Computed values

## ordered Hf0.5Zr0.5O2 (space group No. 14), (001) surface plane, film thickness 8.0 Å
CHGNet 0.3.0 (machine-learned potential) results
surface energy per unit area: 1.1 J/m2

## Si2GeO6 (space group No. 5)
HSE06@PBE results
calculated energy gap: 6.8 eV

## AlAs, (001) film, approx. thickness 8 Å, B instead of the outermost Al
DFT-PBE results
DOS within ~0.2 eV of EF: 0.539 states/eV per atom

## CaFe2PAs (space group I4mm)
MACE-MPA-0 (machine-learned potential) results
remark: without LO-TO splitting
highest-frequency Γ mode without LO–TO splitting: 357 cm^-1

## hexagonal La2O3 (space group No. 164), neutral O vacancy (V_O) (6-fold site), supercell size: 30 atoms, chemical potential limit: O-rich
MACE-MPA-0 (machine-learned potential) results
E_form: 6.1 eV

## LiOH (space group No. 129), sheet, 5 monolayers
DFT-PBE results
electron affinity (EA): 0.7 eV

## AlScYN3 (space group No. 156), C substituting for N (C_N) (next to 3 Al and 3 Sc), sublattice concentration 1/12
DFT-PBE results
substitution energy: 3.5 eV

## calcite-type AlBO3 (space group No. 167), Si substituting for B (Si_B), sublattice concentration 1/8
DFT-PBEsol results
unit-cell edge length a: 4.520 Å
lattice parameter c: 13.79 Å
average bond length at the dopant site (3 nearest neighbors): 1.650 Å
ΔV_atom/V_atom: 2.433 %

## WMo3 (space group P4/mmm)
DFT-PBEsol results
DOS within ~0.4 eV of EF: 0.598 states/eV per atom

## beta-Ge3N4, (0001) surface plane, film thickness 4.6 Å
DFT-PBEsol results
valence band maximum below the vacuum level: 6.1 eV

## Mo2Se3Te (space group P3m1), Bi substituting for Se (site 2 of 3), 1 in 12
DFT (r2SCAN) results
remark: doubtful: the moment doesn't fit the electron count, so bands are partly filled on this k-mesh
calculated maximum gap around the Fermi energy: 0.488 eV
calculated electronic gap between occupied and empty levels: 0.000 eV
experiment: Mo2Se3Te (alloy, P63/mmc): optical gap = 1.42 eV (1 layer, photoluminescence peak)

## zinc-blende InP (space group F-43m), Sn substituting for In, 1 in 16
DFT (r2SCAN) results
unit-cell edge length a: 5.924 Å
average bond length at the dopant site (4 nearest neighbors): 2.606 Å
ΔV_atom/V_atom: 0.961 %

## GeBiSbS4 (space group R3m), sheet, 1 layer
DFT-PBEsol results
calculated minimum direct band gap: 1.020 eV

## PdCo6 (space group No. 12)
DFT-PBEsol results
ΔHf: 0.1 eV/atom

## B1 AlN, (110) surface plane, film thickness 17.2 Å
PBE0@PBE results
calculated minimum direct band gap: 3.188 eV
experiment: AlN (F-43m): smallest direct gap = 5.93 eV (film, spectroscopic ellipsometry)

## body-centered cubic Ta, substitutional Zr atom (Zr_Ta), 12.5% Zr doping
DFT (r2SCAN) results
DOS within ~0.4 eV of EF: 1.337 states/eV per atom

## CuAs2 (space group No. 58), (100) surface plane, film thickness 9.5 Å
DFT-PBE results
surface energy per unit area: 0.7 J/m2

## Ga2S3 (space group No. 167)
DFT (r2SCAN) results
incompressibility: 97 GPa
experiment: Ga2S3 (Cc): bulk modulus = 47 GPa (powder, high-pressure X-ray diffraction)

## MgGe2Br6 (space group No. 164), Sb substituting for Ge (Sb_Ge), sublattice concentration 1/8
rVV10 results
substitution energy: 1.7 eV

## ordered AlAs0.5P0.5 (space group No. 123)
PBE+D3(BJ) results
incompressibility: 98 GPa

## TiSiO4 (space group No. 216)
DFT-PBEsol results
volume per atom: 21 Å³/atom

## ordered Ta0.5Nb0.5Te4 (space group No. 89), (100) surface plane, film thickness 19.9 Å
DFT-PBE results
surface energy per unit area: 0.1 J/m2

## AuAg3Mg4 (space group No. 229)
DFT-PBEsol results
DOS within ~0.4 eV of EF: 0.280 states/eV per atom

## MgZnSe2 (space group P3m1), under -0.8% of biaxial strain in the (0001) plane
DFT-PBEsol results
calculated maximum gap around the Fermi energy: 1.594 eV
calculated electronic gap between occupied and empty levels: 1.594 eV